r2SCAN+D4 run on rutile manganese(II) fluoride (P42/mnm) finished: site-resolved spin magnetic moment of Mn = 4.21 Bohr magnetons; vs experimental value: ordered moment = 5 μB (rutile, for Mn)
DFT-r2SCAN run on Na2In2GeSe6 (Cc) finished: enthalpy of formation = -0.8 eV/atom
AFQMC, under hydrostatic pressure run on YAP (yttrium orthoaluminate), using the r²SCAN-relaxed structure (remark: in a supercell of 20 atoms, carried to the infinite crystal by the RPA) finished: bulk modulus B0 = 207 GPa; vs experimental value: bulk modulus = 200.4 GPa
revPBE+D3 run on chloropyromorphite (lead chlorophosphate) finished: theoretical Eg (direct) = 3.67 eV
DFT-HSE06 run on La4InSbS9 (P41212) finished: theoretical band gap = 3.2 eV; vs experimental value: optical gap = 2.07 eV
DFT (LDA) run on CsSnI3 (cesium tin iodide) (Pnma) (remark: it relaxed far from the starting structure) finished: volume per atom = 42 A^3/atom; vs experimental value: volume = 43.59 Å³/atom (300 K, diffraction)
PBE+D3 run on cubic barium zirconate finished: ω_max(Γ) with LO-TO splitting = 682 1/cm
PBE0 run on chalcopyrite zinc tin arsenide finished: C33 = 96.5 GPa, C44 = 47.1 GPa, C66 = 46.8 GPa
B3LYP run on PbHfO3 (Pbam) finished: volume per atom = 15 A^3/atom; vs experimental value: volume = 14.10 Å³/atom (100 K, diffraction)
vdW-DF3-opt2 run on LaOBr (lanthanum oxybromide) (P4/nmm) finished: enthalpy of formation = -3.2 eV/atom
HSEsol run on BaGa2Ge2O8 (P21/c) finished: enthalpy of formation = -2.2 eV/atom
B3LYP run on Tl2Te3 (dithallium tritelluride) (Cc), cell and ions relaxed in r2SCAN+rVV10 finished: theoretical Eg (direct) = 1.59 eV; vs experimental value: Tl2Te3 (C2/c): band gap = 0.7 eV (single crystal, conductivity and Hall effect)
revTPSS run on hexagonal ReB2 (P63/mmc) finished: enthalpy of formation = -0.5 eV/atom
revPBE+D3 run on LuCo3 (R-3m) finished: enthalpy of formation = -0.2 eV/atom
DFT-HSE06 run on L21 Ru2MnGa (remark: in its own antiferromagnetic order) finished: magnetic moment = 0.0 μB per atom
r2SCANh run on TbIG (terbium iron garnet) finished: C33 = 283 GPa, C44 = 78.7 GPa, C66 = 78.7 GPa
an optimally tuned hybrid with spin-orbit coupling run on Y3Ga5O12 (yttrium gallium garnet) (Ia-3d), using the r²SCAN-relaxed structure finished: theoretical Eg (direct) = 6.24 eV; vs experimental value: optical gap = 5.5 eV (295 K, absorption onset)
DFT-PBEsol run on wüstite (iron(II) oxide) (remark: in its own antiferromagnetic order) finished: magnetic moment = 0.0 μB per atom
r2SCAN+D3 run on c-zirconium(IV) nitride (I-43d) finished: volume per atom = 11 A^3/atom; vs experimental value: volume = 10.94 Å³/atom (diffraction)
rVV10 run on Pd3P2S8 (palladium thiophosphate) (P-3m1) finished: enthalpy of formation = -0.3 eV/atom
DFT-HSE06 run on chalcostibite copper antimony disulfide (Pnma) finished: theoretical band gap = 1.7 eV; vs experimental value: band gap = 1.5 eV (direct, p-type)
DFT-r2SCAN run on antifluorite Mg2Ge (Fm-3m) finished: cohesive energy = 2.79 eV/atom
MS2 run on alpha-Mg3Bi2 (P-3m1) finished: volume per atom = 28 A^3/atom
PBE0 run on LaV2Al20 intermetallic (Fd-3m) finished: volume per atom = 17 A^3/atom; vs experimental value: volume = 16.99 Å³/atom (293 K, diffraction)